First-principles data

Au1 B1 Ti1 (#63); GGA-PBEsol; bulk modulus B 208 GPa
RhCu5 (R32); PET-OMAD-S (machine-learned potential); bulk modulus B 171 GPa
Br3 Cs1 I1 Rb3 (#38); GGA-PBEsol; bulk modulus B 13 GPa
BeHgS2 (Cm); GGA-PBEsol; bulk modulus B 75 GPa
In2 Pd1 (#140); HSE12; bulk modulus B 84 GPa
Al2 In2 N1 Sb3 (#115); PET-OMAD-S (machine-learned potential); bulk modulus B 60 GPa
Ge1 Si1 V2 (#4); HSE; bulk modulus B 185 GPa
Hg3BeSeTe3 (Pmm2); PET-MAD-S 1.6+D3(BJ) (machine-learned potential); bulk modulus B 47 GPa
Al1 Fe6 Ga1 Ge4 (#71); SevenNet-l3i5 (machine-learned potential); bulk modulus B 132 GPa
Sr1 Zn3 (#166); PET-OMat-S (machine-learned potential); bulk modulus B 38 GPa
hcp Ag (#194); GGA-PBEsol; bulk modulus B 117 GPa; vs lab value: Ag (Fm-3m): bulk modulus = 103.8 GPa (300 K, adiabatic)
As1 Pd1 Sc1 (#216); PET-OMAD-S (machine-learned potential); bulk modulus B 117 GPa
Sc2H2ClBr3 (P3m1); PET-MAD-S 1.6+D3(BJ) (machine-learned potential); bulk modulus B 36 GPa
BaLa3Pd (Pm-3m); DFT-LDA; bulk modulus B 37 GPa
Au1 Hf4 N2 S1 (#187); GGA-PBEsol; bulk modulus B 200 GPa
Al4 As1 P3 (#25); GGA-PBEsol; bulk modulus B 83 GPa